Computed values

compound, symmetry, observed, method, result
LiFeTcI₆, C2, -, DFT (r2SCAN), largest site-resolved magnetic moment 3.53 μB; spontaneous magnetization 0.00 T; energy change from FM to the most stable non-FM ordering -4 meV per magnetic atom
MnWF₆, R3̄, -, r2SCAN+U, V/N 14.3 Å³/atom
ZnBeS₂, R3m, -, DFT (r2SCAN), formation energy from the elements -1.05 eV per atom
Ag₃Co₂F₇, Fmm2, -, r2SCAN+U, D_calc 5.94 g cm⁻³; energy relative to competing phases 42 meV per atom
OsGa₂As₆, P1̄, -, DFT (r2SCAN), net magnetization 0.00 μB/atom
LaAuBiSb, P4/nmm, -, DFT (r2SCAN), formation energy from the elements -0.82 eV per atom
BaYb₃O₄, Pm3̄m, -, DFT (r2SCAN), D_calc 9.46 g cm⁻³; energy relative to competing phases 208 meV per atom; cohesion energy 5.30 eV per atom
SrAuP, P63/mmc, -, hybrid DFT (HSE06), net magnetization 0.00 μB/atom
K₃AcBr₆, C2/m, -, r2SCAN0, net magnetization 0.00 μB/atom
K₂NaSb, P6₃/mmc, -, BEEF-vdW, V/N 39.6 Å³/atom
MnAlF₅, Cmcm, MnAlF5 (Ama2): density = 3.52 g/cm³ (pycnometry), r2SCAN+U, D_calc 3.47 g cm⁻³; energy relative to competing phases 12 meV per atom
h-magnesium oxide, P6₃/mmc, "MgO (Fm-3m): formation enthalpy = -601.7 kJ/mol (298.15 K, coarse-grained)", r2SCAN+rVV10, formation energy from the elements -2.98 eV per atom
zirconium titanate (ZrTiO₄), Pnc2, "ZrTiO4 (alloy, Pbcn): band gap = 3.65 eV (diffuse reflectance at room temperature)", hybrid DFT (HSE06), theoretical energy gap 4.81 eV
Tl2FeAlO4, I-4, -, r2SCAN+U, V/N 15.9 Å³/atom
FeGa4N5, Cmc21, -, r2SCAN+rVV10, net magnetization 0.00 μB/atom
copper(III) fluoride (CuF₃), R3̄c, -, DFT-PBE, D_calc 4.09 g cm⁻³; energy relative to competing phases -86 meV per atom; cohesion energy 3.10 eV per atom
TaCoP, Pnma, -, DFT (LDA), formation energy from the elements -0.98 eV per atom
Ba₂HfReO₆, P4/mmm, -, DFT (r2SCAN), net magnetization 0.27 μB/atom
carbon dioxide (CO₂), P3̄m1, -, r2SCAN+D4, theoretical direct gap E_g^dir 7.32 eV
CuTh₂Te₆, Pm, -, r2SCAN+rVV10, net magnetization 0.00 μB/atom
lithium hexafluorophosphate (LiPF₆), Fm3̄m, -, PBE0, V/N 12.2 Å³/atom
LiTi₂Pt₃As₃, P3m1, -, DFT (r2SCAN), net magnetization 0.00 μB/atom
CaThTa₂O₈, P2, -, DFT (r2SCAN), formation energy from the elements -3.49 eV per atom
LuGeSe₃, R3̄, -, hybrid DFT (HSE06), theoretical direct gap E_g^dir 2.17 eV